{"compound": "V2SnSrO8", "space_group": "P-3m1", "method": "r2SCAN", "volume [Å3/atom]": 15}
{"compound": "RhFeBaP2", "space_group": "I-4m2", "method": "optPBE-vdW", "volume [Å3/atom]": 19}
{"compound": "Ag3NbSe4", "space_group": "P-43m", "method": "AM05", "volume [Å3/atom]": 29}
{"compound": "IrCrSe", "space_group": "Cmcm", "method": "LDA", "ΔE_f [eV per atom]": -0.3}
{"compound": "Ba3FeNb2O9", "space_group": "P-3m1", "method": "PBEsol+DMFT", "theoretical band gap [eV]": 1.0}
{"compound": "δ-Ni2Al3", "method": "r2SCAN", "softest optical mode frequency at q = 0 (negative if unstable) [cm⁻¹]": 208.1}
{"compound": "Al2GaP2As", "space_group": "P3m1", "system": "pressure: 0.5 GPa", "method": "PBE0-1/3", "theoretical minimum direct energy gap [eV]": 3.849}
{"compound": "IrLiCs2Cl6", "space_group": "Fm-3m", "method": "PBEsol", "softest optical mode frequency at q = 0 (negative if unstable) [cm⁻¹]": 54.79, "ε_∞ (isotropic average)": 3.636, "orientationally averaged refractive index in the long-wavelength limit": 1.907, "Δn (n_e − n_o)": 0.000}
{"compound": "ordered Zn0.5Hg0.5Se", "space_group": "P3m1", "system": "fixed CdHgSe2 cell", "method": "r2SCAN", "avg. NN distance r_NN [Å]": 2.616, "Zn-site bond length averaged over the 4 nearest neighbours [Å]": 2.606}
{"compound": "ZnAuLa2Si2", "space_group": "P-6m2", "method": "HSEsol", "volume [Å3/atom]": 23}
{"compound": "NaKI2Cl4", "space_group": "P-1", "method": "DD-RSH-CAM", "theoretical band gap [eV]": 4.6}
{"compound": "Au4AgSn3", "space_group": "Pmm2", "method": "PET-MAD-S 1.6 (machine-learned potential)", "remark": "without LO-TO splitting", "highest phonon wavenumber at q = 0 (without LO–TO splitting) [cm⁻¹]": 172}
{"compound": "SnTiHf2C4", "space_group": "P3m1", "method": "PET-MAD-S 1.6 (machine-learned potential)", "softest optical mode frequency at q = 0 (negative if unstable) [cm⁻¹]": 72.26, "orientation-averaged phonon thermal conductivity at room temperature [W/mK]": 35.57, "κ_lat ⊥ c at room temperature [W/mK]": 45.01, "phonon thermal conductivity along the c-axis at room temperature [W/mK]": 16.70, "κ_l,avg (300 K, no isotope scattering) [W/mK]": 39.01}
{"compound": "PtIn2", "space_group": "Fm-3m", "system": "+2.25% uniaxial strain along [110], other dimensions held", "method": "WC", "softest optical mode frequency at q = 0 (negative if unstable) [cm⁻¹]": 125.6}
{"compound": "RbKCl2F2", "space_group": "Cmcm", "method": "r2SCAN", "remark": "doubtful", "reciprocal of the direction-averaged inverse hole effective mass [m_0]": 3.305}
{"compound": "ZnLi3", "space_group": "P-6m2", "method": "rMS-RPBEl", "remark": "doubtful: the cell isn't fully relaxed", "volume [Å3/atom]": 18}
{"compound": "CdNaCsO2", "space_group": "C2/m", "method": "B3LYP", "theoretical minimum direct energy gap [eV]": 2.900}
{"compound": "Zn3Cd3Te5Se", "space_group": "Cm", "method": "SCAN0", "theoretical minimum direct energy gap [eV]": 2.282}
{"compound": "CsSbSe2", "space_group": "R3m", "method": "N12", "volume [Å3/atom]": 32, "experimental value": "CsSbSe2 (P21/c): volume 35.65 Å³/atom (diffraction)"}
{"compound": "AlGaPSb", "space_group": "Pmm2", "method": "PET-MAD-S 1.6 (machine-learned potential)", "volume [Å3/atom]": 25}
{"compound": "CsRbV2N4", "space_group": "F-43m", "method": "N12-SX", "remark": "doubtful: the cell and its end members may not have kept one structure", "ΔH_mix relative to RbVN2 (Fd-3m) and CsVN2 (Fd-3m) [meV/atom]": -2.698}
{"compound": "LaNaTe2", "space_group": "R-3m", "method": "r2SCAN", "unit-cell edge length a [Å]": 4.644, "lattice parameter c [Å]": 22.43, "D_calc [g cm⁻³]": 4.959, "avg. NN distance r_NN [Å]": 3.254, "mean interatomic distance between lanthanum and its 6 nearest neighbouring atoms [Å]": 3.239}
{"compound": "Al5Cu4Ni", "space_group": "P4/mmm", "method": "PBEsol", "softest optical mode frequency at q = 0 (negative if unstable) [cm⁻¹]": 83.11}
{"compound": "Ga5InSr4Si2", "space_group": "Imm2", "method": "PET-OMat-S (machine-learned potential)", "ΔE_f [eV per atom]": -0.4}